DFT results

Formula, Space group, lab value, Theory, Remark, Result
Tb2PbSe4, "P2/m, no. 10", -, r2SCAN+rVV10, 4f moments left out, net magnetic moment μ 0.00 μ_B/atom
Ag2CdGeS4, Pmn21, Ag2CdGeS4 (Pna21): band gap 2.32 eV (UV/vis/NIR diffuse reflectance), HSE06+D3, -, calculated band gap 1.87 eV
CoNb4Si, "P4/mcc, no. 124", -, GGA-PBEsol, -, B_0 205 GPa
SnCuNiSb, "Pmma, no. 51", -, r2SCAN meta-GGA, -, net magnetic moment μ 0.00 μ_B/atom
AlZnAsS, "R3m, no. 160", -, r2SCAN+rVV10, -, volume 21.1 Å³ per atom
Ca2Sn3O8, R-3m, -, HSE06 hybrid DFT, -, net magnetic moment μ 0.00 μ_B/atom
NiAs-type SnIr, "P63/mmc, no. 194", -, r2SCAN meta-GGA, -, modulus of elasticity in shear 63 GPa; E 169 GPa
HgAg2GeSe3S, "Cm, no. 8", -, HSE06+D3, -, calculated minimum direct band gap 0.85 eV; calculated SOC-corrected band gap 0.78 eV; mass density 6.42 g/cm^3; energy relative to the most stable decomposition products 24 meV per atom